Simulation summary

HfTiN (Cmmm) was studied in PBEsol, where its lattice constant a equals 6.957 Å, its lattice constant b equals 7.474 Å, its lattice constant c equals 3.119 Å, its density equals 9.844 g/cm³, its mean distance to the nearest neighbour equals 2.119 Å and its shortest distance from Ti to its first shell of neighbours equals 2.085 Å.
Within r²SCAN, Te (tellurium) (Pm-3m) (-2% uniaxial strain along [110]) (remark: doubtful) is found to have an energy relative to the unstrained cell of 0.782 meV/atom.
NaAgCr2F8 (Immm) was studied in PBEsol, where its net moment equals 0.50 μB per atom.
Within PBE, AgPS3 (C2/m) is found to have a hole mass (harmonic mean over directions) of 1.276 m_e.
W2MoGeSi5 (Cm) (+3% biaxial strain in the (001) plane) was studied in PET-OMAD-S (machine-learned potential), where its volume equals 14.3 Å³ per atom.
PtSi (platinum monosilicide) (P4/nmm) was studied in PBEsol, where its density of states within about 0.2 eV of the Fermi level equals 0.131 states/eV per atom.
InAlO3 (Pm-3m) was studied in PBEsol, where its volume equals 9.9 Å³ per atom.
Within HSE06@PBE, Sn2Ge2SeTe3 (Cm) is found to have a calculated smallest direct gap of 0.719 eV.
Within LAK, WMo4 (R-3m) is found to have a density of states within about 0.2 eV of the Fermi level of 0.702 states/eV per atom.
Within PBEsol, Sc2In2Al3N7 (R3m) (-1.5% biaxial strain in the (0001) plane) is found to have a volume of 10.1 Å³ per atom.
ScVC2 (P63/mmc) was studied in PBE, where its lattice constant a equals 3.292 Å and its lattice constant c equals 9.141 Å.
PdNiGeSi (P4mm) was studied in PBEsol, where its density of states within about 0.2 eV of the Fermi level equals 0.299 states/eV per atom, its shear modulus (Hill average) equals 43.76 GPa, its Young's modulus (Hill average) equals 120.4 GPa, its elastic constant C11 equals 171.5 GPa, its elastic constant C12 equals 161.5 GPa and its elastic constant C13 equals 127.1 GPa.
Within TPSS, Pb2TiSnO6 (Amm2) (remark: doubtful: the cell's symmetry or starting geometry may have kept it from a lower structure) is found to have a hole mass (harmonic mean over directions) of 0.621 m_e.
Within r²SCAN, Mn3PtCo2Sb3 (P3m1) is found to have a density of states within about 0.2 eV of the Fermi level of 0.457 states/eV per atom, a spin polarisation near the Fermi level of 57.75 % and a largest spin moment on one atom of 3.736 μB.
YRu2P2 (I4/mmm) (+2% uniaxial strain along [001], other dimensions held) was studied in r2SCAN+SOC, where its density of states within about 0.2 eV of the Fermi level equals 0.345 states/eV per atom, its energy relative to the unstrained cell equals 4.087 meV/atom and its uniaxial stress, positive in tension equals 4.023 GPa.
Within PBE+D3(BJ), NaLiH2 (P4/mmm) is found to have a mean electron mass of 0.46 electron masses.
Bi3Sb3Se4S2 (P3m1) (at 4.5 GPa) was studied in rev-vdW-DF2, where its density of states within about 0.4 eV of the Fermi level equals 0.177 states/eV per atom.
A sheet of MoReTe4 was studied in PBEsol, where its mean distance to the nearest neighbour equals 2.693 Å, its height between the outermost atoms equals 4.060 Å, its lattice constant a equals 3.367 Å, its lattice constant b equals 6.181 Å and its mean distance from the Te site to its 3 nearest neighbours equals 2.734 Å.
Within PBE, WFe2Al (Fm-3m) (remark: not the ground state; without LO-TO splitting) is found to have a top optical phonon of 340 cm⁻¹.
Within PBE+U, Rb3NiCrO4 (Cmcm) is found to have a net moment of 0.33 μB per atom.
Ag2NiSn (P4/nmm) (+3% biaxial strain in the (110) plane) was studied in PET-MAD-S 1.6 (machine-learned potential), where its volume equals 17.0 Å³ per atom.
Within rSCAN, an atomically thin sheet of PtS2 (platinum disulphide) (+4.8% biaxial strain in its plane) is found to have a calculated smallest direct gap of 1.691 eV.
TiCo2PdSi8 (P4/mmm) was studied in MACE-MPA-0 (machine-learned potential), where its lowest optical phonon at the zone centre (negative if imaginary) equals 88.35 cm⁻¹.
Cr3GaB4 (Pmmm) was studied in PBE, where its volume equals 8.8 Å³ per atom.
cubic perovskite magnesium metastannate was studied in PBEsol, where its bulk modulus equals 143 GPa.
Nb2AsP (Cc) was studied in MACE-MPA-0 (machine-learned potential), where its energy of formation equals -0.81 eV per atom.
Experiment gives Ga4InN5 (alloy, P63mc) a band gap of 2.66 eV (film, 45 nm, band-edge photoluminescence peak). Ga4InN5 (R-3m) was studied in r²SCAN, where its calculated smallest direct gap equals 1.506 eV.
Within PBE+D3(BJ), VCl2 (vanadous chloride) (C2/m) is found to have a largest spin moment on one atom of 2.474 μB.
Within LDA, AuAg3In2 (P-6m2) (+3.6% biaxial strain in the (0001) plane, other dimensions held) is found to have a density of states within about 0.2 eV of the Fermi level of 0.241 states/eV per atom.
GeHfO2S (P4/mmm) was studied in SevenNet-0 (machine-learned potential), where its shear modulus (Hill average) equals 56.70 GPa, its Young's modulus (Hill average) equals 148.9 GPa, its elastic constant C11 equals 394.4 GPa, its elastic constant C12 equals 107.6 GPa, its elastic constant C13 equals 34.66 GPa and its elastic constant C33 equals 174.9 GPa.
BaGeO3 (barium metagermanate) (P63mc) was studied in PBEsol, where its calculated band gap equals 3.60 eV.
Experiment gives CuCrO2 (R-3m) an ordered moment of 2.8 μB (for Cr, give or take 0.2, the largest moment of an elliptical helix, at 5 K, by neutron diffraction, on a single crystal). CuCrO2 (copper(I) chromite) (C2/m) (at 10 GPa) was studied in mBJ, where its largest spin moment on one atom equals 2.680 μB.